First-principles data

## Mn₂FeSb (F4̄3m)
DFT-PBEsol results
remark: doubtful
density of states within about 0.2 eV of the Fermi level: 0.856 states/eV per atom
mean Fermi velocity: 1.540 10⁵ m/s
spin polarisation near the Fermi level: 95.00 %
largest spin moment on one atom: 2.803 μB
shear modulus (Hill average): 88.95 GPa
Young's modulus (Hill average): 231.2 GPa

## ordered Sn₀.₂₅Ge₀.₆₂₅Si₀.₁₂₅ (I4̄2m), biaxially strained by -1% in the (001) plane
GFN1-xTB (tight binding) results
volume: 25.5 Å³/atom

## FePt₃ (P4/mmm), biaxially strained by +0.75% in the (001) plane
DFT-PBEsol results
calculated band gap: 0.00 eV

## t-HfO₂, (001)-plane biaxial strain: -3%, cell clamped out of plane
MACE-MPA-0 (machine-learned potential) results
energy relative to the unstrained cell: 40.44 meV/atom
mean in-plane stress, positive in tension: -20.51 GPa

## SrCu₂N₂ (P2/m), biaxially strained by +0.75% in the (010) plane
r2SCAN+D3(BJ) results
density of states within about 0.2 eV of the Fermi level: 0.619 states/eV per atom

## MgHgZnTe3 (Imm2), -1% uniaxial strain along [010]
DFT (LDA) results
hole mass (harmonic mean over directions): 0.153 m_e

## Cu₃Ge (Pm3̄m)
DFT (r2SCAN) results
density of states within about 0.2 eV of the Fermi level: 0.295 states/eV per atom
mean Fermi velocity: 10.36 10⁵ m/s

## Mn₆IrPtN₂ (P4/mmm)
DFT-PBE results
remark: doubtful
density: 10.43 g/cm³
mean distance to the nearest neighbour: 2.102 Å
lattice constant a: 3.907 Å
lattice constant c: 7.770 Å
mean distance from the Ir site to its 12 nearest neighbours: 2.699 Å

## Ba₂FeNbO₆ (Amm2), (001)-plane biaxial strain: +1.6%, cell clamped out of plane
DFT-PBE results
mean distance to the nearest neighbour: 2.147 Å
shortest distance from Nb to its first shell of neighbours: 1.939 Å
longest distance from Nb to its first shell of neighbours: 2.134 Å

## ordered Hf₀.₅Zr₀.₅Cl₄ (P2)
HSE06@PBE results
calculated band gap: 5.21 eV

## ordered Hf₀.₅Zr₀.₅O₂ (Pmmn), biaxially strained by +0.8% in the (001) plane
GLLB-SC results
calculated band gap: 7.14 eV

## MgSiN2 (P3m1)
DFT (r2SCAN) results
calculated smallest direct gap: 2.162 eV
experiment: MgSiN2 (Pna21): smallest direct gap 6.35 eV (film, optical transmittance)

## Hf2TiO6 (P-3m1)
LDA (VWN) results
hole mass (harmonic mean over directions): 0.683 m_e

## ordered Ta₅Ge₁.₅Si₁.₅ (Fmm2), uniaxial [100] strain of +0.8%
DFT-PBE results
density of states within about 0.4 eV of the Fermi level: 0.376 states/eV per atom
energy relative to the unstrained cell: 0.771 meV/atom
uniaxial stress, positive in tension: 2.172 GPa

## PbAlAsSe (P4/mmm)
PET-OMat-S (machine-learned potential) results
lowest optical phonon at the zone centre (negative if imaginary): -112.2 cm⁻¹

## ordered Hf₀.₈Zr₀.₂C (I4/mmm)
PET-OMat-S (machine-learned potential) results
bulk modulus: 231 GPa

## RhCo (R3̄m)
CHGNet 0.3.0 (machine-learned potential) results
volume: 12.7 Å³/atom

## CoNiPAs (Pmm2)
DFT-PBEsol results
volume: 12.7 Å³/atom

## ordered GeS₀.₅Te₀.₅ (Cm)
WC results
electron effective mass: 0.16 m_e

## ordered Ta₀.₂₅Nb₀.₇₅Sb (Pmm2)
DFT-PBEsol results
remark: doubtful: it includes the strain energy of another functional's geometry
formation energy: -0.05 eV/atom

## InAlPSb (R3m), biaxially strained by +1% in the (0001) plane
DFT (r2SCAN) results
energy relative to the unstrained cell: 2.216 meV/atom
mean in-plane stress, positive in tension: 1.286 GPa

## ordered GaP₀.₅As₀.₅ (P3m1)
B3LYP results
calculated band gap: 1.72 eV
experiment: GaP0.5As0.5 (alloy, F-43m): band gap 2.05 eV

## MnI₂, 2D form, with the lattice vectors of MgI₂
PBE+D2 results
magnetic moment: 1.67 μB/atom

## HfTi₂Ni₂Si₃ (Pm), biaxially strained by +3% in the (001) plane
DFT-PBEsol results
longest distance from Si to its first shell of neighbours: 2.766 Å
strain normal to the (001) plane: -4.573 %

## MnTe₂ (Fd3̄m)
PET-OMat-S (machine-learned potential) results
formation energy: -0.24 eV/atom
experiment: MnTe2 (Pa-3): formation enthalpy -124.7 kJ/mol (powder, 298 K, EMF with liquid electrolyte)

## B₂NAs (P3m1)
DFT-PBE results
density of states within about 0.2 eV of the Fermi level: 0.027 states/eV per atom

## Ag (C2/m), biaxially strained by -2.4% in the (001) plane
EAM (force field) results
volume: 16.9 Å³/atom
experiment: unstrained Ag (Fm-3m): volume 16.87 Å³/atom (diffraction)

## Al2TeSe (R3m)
PET-OMAD-S+D3(BJ) (machine-learned potential) results
formation energy: -0.38 eV/atom

## TiMoGeSi₃ (Amm2)
PET-OMat-S (machine-learned potential) results
formation energy: -0.36 eV/atom

## BiSbTa₂O₄S₄, 2D form
LAK results
remark: doubtful
ionization potential: 6.51 eV

## CuInSn2O6 (Pmm2), +2.4% uniaxial strain along [001], other dimensions held
DFT-PBEsol results
magnetic moment: 0.03 μB/atom

## beta-tridymite SiO₂, biaxially strained by -1.6% in the (101̄0) plane
DFT-PBE results
volume: 17.3 Å³/atom
experiment: unstrained SiO2 (P63/mmc): volume 15.23 Å³/atom (diffraction)